Simulation summary

Task: estimate the GGA-PBEsol result for the (11-20) surface of MnBi in P63/mmc (6.3 Å film).
Answer: density of states N(E) averaged over approximately EF ± 0.2 eV 0.523 states/eV per atom, spin polarization near EF -12.06 % and maximum local spin moment 3.756 μ_B

Task: estimate the GGA-PBEsol result for a MnNiAl₂(110) slab in P4/mmm (d_slab = 7.9 Å).
Answer: net magnetic moment μ 0.68 μB/atom

Q: What does optB88-vdW give for Ti2NbVO8 in P1 (remark: doubtful: it includes the strain energy of another functional's geometry)?
A: The formation energy is -3.13 eV atom⁻¹.

Task: estimate the r²SCAN result for a (100) slab of titanium monosilicide (~7 Å thick, outermost Ti replaced by Zr).
Answer: density of states N(E) averaged over approximately EF ± 0.2 eV 0.472 states/eV per atom

Q: What does PET-OMAD-S (machine-learned potential) give for the (110) surface of Pb2SSe in P4/mmm (9.0 Å film)?
A: The E_surf is 0.29 J m-2.

Task: estimate the MEAM (force field) result for a L12 trinickel aluminide(111) slab (d_slab = 8.1 Å).
Answer: E_surf 1.65 J m-2

Q: What does SevenNet-l3i5 (machine-learned potential) give for a Ga₂Al₂PN₃(110) slab in Fmm2 (d_slab = 4.8 Å)?
A: The E_surf is 1.33 J m-2.

Task: estimate the GGA-PBE result for ordered Ge₀.₃₇₅Sn₀.₅Si₀.₁₂₅ in Cm.
Answer: mean atomic volume 29.8 Å3/atom

Q: What does GGA-PBEsol give for tin(IV) sulfide in Fd3̄m?
A: The formation energy is -0.43 eV atom⁻¹.
As measured, SnS2 (P-3m1) has a formation enthalpy of -153.5 kJ/mol (298 K).

Q: What does GGA-PBEsol give for an ordered ZnS₀.₈Te₀.₂(100) slab in I4̄m2 (d_slab = 5.9 Å) (remark: doubtful: the cells may differ in a second way, such as a distortion that only some of them made, so their differences needn't come from the stated change)?
A: The electron affinity χ is 3.74 eV.

Task: estimate the revPBE result for ordered MgSe₀.₇₅S₀.₂₅ in Pm3̄m.
Answer: calculated largest energy gap near the Fermi level 2.012 eV and calculated HOMO-LUMO gap 2.012 eV

Q: What does HSE03 give for a neutral Al vacancy (site 1 of 5) in InAl5N6 in Cm (36-atom cell)?
A: The calculated largest energy gap near the Fermi level is 1.797 eV, the calculated HOMO-LUMO gap is 0.548 eV, the net μ_spin per cell is 3 μ_B and the maximum local spin moment is 0.490 μ_B.

Q: What does optB86b-vdW give for the (010) surface of PtGe2 in Pnnm (6.2 Å film)?
A: The calculated VBM–CBM gap is 0.00 eV.
In the lab, bulk PtGe2 (Pnnm) shows a band gap of 0 eV (metallic, no gap).

Q: What does PBE+D3(BJ) give for TiMoSSe₃ in P3m1?
A: The lattice parameter along the a axis is 3.316 angstrom and the cell length c is 12.38 angstrom.

Task: estimate the r²SCAN result for ordered Mg₀.₂Cd₀.₈S₀.₂Te₀.₈ in Cm.
Answer: hole conductivity effective mass (directional harmonic mean) 0.290 mₑ

Task: estimate the LDA result for a sheet of alpha-TiCl3 in R-3 (1 layer).
Answer: WF 5.27 eV

Task: estimate the HSE06@PBE result for neutral oxygen at an interstitial site (Oᵢ) in hexagonal diamond elemental silicon (36-atom host supercell).
Answer: calculated largest energy gap near the Fermi level 0.963 eV and calculated HOMO-LUMO gap 0.963 eV
Measurements on undoped Si (4-layer polytype, P63/mmc) find a band gap of 1.2 eV (optical transmission).

Q: What does HSE06@PBE give for a cadmium(II) sulfide(101̄0) slab in P6₃/mmc (d_slab = 13.2 Å)?
A: The calculated VBM–CBM gap is 1.27 eV.
As measured, bulk CdS (P63mc) has a band gap of 2.42 eV (bulk).

Task: estimate the GGA-PBE result for neutral gallium on the nitrogen site (Ga(N)) (next to 3 Al and 1 Ga) in ordered Ga₀.₅Al₀.₅N in P3m1 (36-atom host supercell).
Answer: net μ_spin per cell 2 μ_B and maximum local spin moment 0.417 μ_B

Task: estimate the GGA-PBEsol result for a Ni₂MnGa(100) slab in I4/mmm (d_slab = 7.5 Å).
Answer: net magnetic moment μ 1.04 μB/atom

Task: estimate the r²SCAN result for Li₂CuMo₂O₈ in P1̄.
Answer: maximum zone-centre phonon frequency ω_max of the modelled cell 877.0 cm^-1 and maximum local spin moment 0.670 μ_B

Q: What does HSE03 give for a two-dimensional (2D) nanosheet of ZrSnS₄ in P2/m (thickness of 2 layers)?
A: The electron affinity χ is 6.22 eV.

Task: estimate the GGA-PBEsol result for neutral molybdenum on the sulfur site (Mo(S)) (2-fold site) in molybdenum trisulphide in Imma (32-atom host supercell, Mo-rich regime).
Answer: ΔEf 2.50 eV

Q: What does SevenNet-l3i5 (machine-learned potential) give for ordered AlTa₀.₅Nb₀.₅O₄ in Cm?
A: The maximum zone-centre phonon frequency ω_max of the modelled cell is 936.8 cm^-1.

Task: estimate the r²SCAN result for a potassium dopant on a barium site (K(Ba)) in BaTe₂O₆ in P2₁/m (substitution level 1/4).
Answer: lattice parameter along the a axis 5.587 angstrom, length of lattice vector b 7.332 angstrom, cell length c 7.118 angstrom, mean dopant–neighbour distance over the 10 closest atoms 3.056 angstrom and relative change in volume per atom 0.959 %

Task: estimate the SCAN result for Cr₃Ga in Pm3̄n.
Answer: calculated VBM–CBM gap 0.00 eV

Task: estimate the revTPSS result for a palladium dopant on a germanium site (Pd(Ge)) in ordered Si₀.₅Ge₀.₅O₂ in Cmmm (substitution level 1/4) (remark: doubtful: it includes the strain energy of another functional's geometry).
Answer: substitution energy E_sub 4.45 eV

Task: estimate the r²SCAN result for a Ti₂InC MAX phase(112̄0) slab (d_slab = 6.2 Å).
Answer: density of states N(E) averaged over approximately EF ± 0.2 eV 0.763 states/eV per atom

Task: estimate the GGA-PBE result for a tin dopant on an indium site (Sn(In)) in CuInSTe in I2₁2₁2₁ (25% Sn-doped).
Answer: lattice parameter along the a axis 5.949 angstrom, length of lattice vector b 6.009 angstrom, cell length c 11.95 angstrom, mean dopant–neighbour distance over the 4 closest atoms 2.807 angstrom and relative change in volume per atom 1.461 %

Q: What does PET-OMat-S+D3(BJ) (machine-learned potential) give for lanthanum triiodide in R3̄?
A: The formation energy is -1.82 eV atom⁻¹.
Experimentally, LaI3 (Cmcm) has a formation enthalpy of -699 kJ/mol (298 K).

Q: What does PET-MAD-S 1.6 (machine-learned potential) give for GaVC₂ in P6₃mc?
A: The formation energy is 0.27 eV atom⁻¹.

Q: What does LAK give for ordered W₀.₅Mo₀.₅Al₅ in P312?
A: The density of states N(E) averaged over approximately EF ± 0.4 eV is 0.175 states/eV per atom.